Calculations on Cd3 Mg1 Te12 Zn8 (P1, No. 1) with HSEsol yield a volume per atom of 30 Å3/atom.
With r²SCAN+rVV10, we obtain for Co2 Cr1 Ti3 (Cmmm, No. 65) (no spin) a volume per atom of 13 Å3/atom.
With HSE06, we obtain for Ba4 Ga6 O13 (Iba2, No. 45) a volume per atom of 16 Å3/atom.
Calculations on As1 Se3 Tl3 (R3m, No. 160) with r²SCAN+rVV10 yield a volume per atom of 29 Å3/atom. In experiments on it, the volume is 28.50 Å³/atom (diffraction).
With r2SCAN, we obtain for B1 Cu2 Ga1 O4 (I4̄, No. 82) a volume per atom of 10 Å3/atom.
Calculations on Ag2 Cd1 S3 Se1 Sn1 (Pc, No. 7) with HSE06 yield a volume per atom of 26 Å3/atom.
Calculations on rock-salt TiN (Fm3̄m, No. 225) with r2SCAN yield a volume per atom of 9 Å3/atom. Experimentally, it has a volume of 9.51 Å³/atom (diffraction).
Calculations on Hf1 N2 Sc1 (R3̄m, No. 166) with r2SCAN yield a volume per atom of 11 Å3/atom.